DFT results

| Compound | Symmetry | Case | experiment | Functional | Remark | Compression modulus [GPa] |
|---|---|---|---|---|---|---|
| LaYSb2 | P4/mmm, tetragonal | - | - | PET-MAD-S 1.6 (machine-learned potential) | - | 56 |
| ZrSiGe2 | Amm2, orthorhombic | - | - | GGA-PBE | - | 82 |
| In2AlAs3 | I-4m2, tetragonal | - | - | GGA-PBEsol | - | 61 |
| CdZnSe2 | P-4m2, tetragonal | - | - | r²SCAN+D3(BJ)-ATM | - | 60 |
| K3As | P63/mmc | on the lattice of K3P | - | GGA-PBEsol | - | 18 |
| CuNi3Sn2Bi | Cm | - | - | PET-OMat-S (machine-learned potential) | - | 96 |
| TaWMo2N4 | P3m1, trigonal | - | - | PET-MAD-S 1.6 (machine-learned potential) | - | 255 |
| manganese sulfide (MnS) | Fm-3m, cubic | - | bulk modulus 72 GPa | GGA-PBE | not the ground state | 56 |
| Au2AgSn3 | R-3c, rhombohedral | - | - | SevenNet-0 (machine-learned potential) | - | 69 |
| Li2PtC2 | P-3m1, trigonal | - | - | SevenNet-0 (machine-learned potential) | - | 62 |
| Sc3Y2N5 | Immm, orthorhombic | - | - | MACE-MPA-0 (machine-learned potential) | - | 187 |
| Sn2CSiO8 | Cmmm | - | - | MACE-MPA-0 (machine-learned potential) | - | 96 |
| MnTe | Fm-3m | - | MnTe (P63/mmc): bulk modulus 54 GPa | GGA-PBE | - | 42 |
| GaSc4N5 | R-3m, rhombohedral | - | - | PET-OMat-S (machine-learned potential) | - | 198 |
| tantalum (Ta) | Im-3m, cubic | - | bulk modulus 200 GPa | rev-vdW-DF2 | - | 199 |
| ScNiBi | F-43m, cubic | lattice parameters set to ScNiSb values | - | WC | - | 136 |